Simulation summary

## cesium protactinium plutonium oxide (Cs$_2$Pa$_3$PuO$_{12}$) (R$\bar{3}$m)
HSE06 results
computed least direct gap: 2.87 eV

## SrTaO2N (Pmn21)
HSE06 results
computed least direct gap: 2.16 eV
computed band gap with spin-orbit coupling: 2.10 eV
computed least direct gap with spin-orbit coupling: 2.10 eV
measured: SrTaO2N (tetragonal perovskite, I4/mcm): band gap 2.1 eV (powder, diffuse reflectance)

## potassium barium vanadium oxide (K$_4$BaV$_6$O$_{18}$) (R3c)
HSE06 results
computed least direct gap: 4.63 eV
computed band gap with spin-orbit coupling: 4.62 eV

## barium lanthanum cobalt oxide (BaLaCoO$_4$) (P2$_1$2$_1$2$_1$)
HSE06 results
computed least direct gap: 3.19 eV

## calcium beryllium phosphide (Ca$_2$BeP$_2$) (Cmc2$_1$)
HSE06 results
computed least direct gap: 1.60 eV
computed band gap with spin-orbit coupling: 0.44 eV

## europium lutetium silver telluride (EuLuAgTe$_3$) (Cmcm)
HSE06 results
computed least direct gap: 1.40 eV

## N$_2$P$_2$Th$_3$ (R$\bar{3}$m)
r²SCAN results
computed least direct gap: 1.50 eV
computed band gap with spin-orbit coupling: 1.12 eV

## rubidium protactinium tin selenide (Rb$_2$PaSnSe$_4$) (P2/m)
HSE06 results
computed least direct gap: 1.82 eV